## Si₃N₄ [C2/m]
HSE results
calculated direct gap Eg^dir: 4.96 eV
lab value: Si3N4 (cubic spinel, Fd-3m): band gap = 4.8 eV (powder, soft X-ray absorption and emission spectroscopy)

## H2Si2O3 [R3m]
r2SCAN+D4 results
V/N: 15 Å3/atom
lab value: H2Si2O3 (R-3): volume = 12.80 Å³/atom (29 K, diffraction)

## Na₂AlF₅ [Cmcm]
r²SCAN results
net spin moment: 0.0 μ_B/atom

## Zr₃W₂C₄ [P-3m1], Cu in dilute solid solution
r²SCAN results
solution energy of Cu: 2.09 eV
solution energy of Cu at the solubility limit: 2.09 eV
volume change per Cu solute atom: 1.4 Å3
excess of the dissolution enthalpy at saturation over its element-referenced value: 0.00 eV

## BaGa2Si4Te12 [I422]
GGA-PBEsol results
density: 4.90 g cm⁻³
decomposition energy ΔEd (compound minus competing phases): 35 meV per atom
density of states at the Fermi energy: 0.02 per eV per atom

## MoTeSe [P2₁/c], (001) face
r2SCAN+rVV10 results
E_vac − EF: 4.9 eV

## La4Ir11 [P-3m1], (10-11) surface
r2SCAN+rVV10 results
E_surf: 2.1 J m⁻²

## ZnSiN2 [I-42d], (110) surface
r²SCAN results
VBM depth below vacuum: 6.1 eV

## Li₂H₃IO₆ [P6₃]
r2SCAN+rVV10 results
G: 24 GPa
Young's modulus E: 62 GPa

## Ta2RuPtAlSb [R3m], neutral Pt vacancy, Pt-rich
r²SCAN results
E_form: 5.2 eV

## Li₂SrS₂ [P-3m1]
r2SCAN+rVV10 results
compression modulus: 47 GPa

## EuAg₂₃MgAl₇F₄₈ [P1]
r²SCAN results
formation enthalpy: -2.3 eV/atom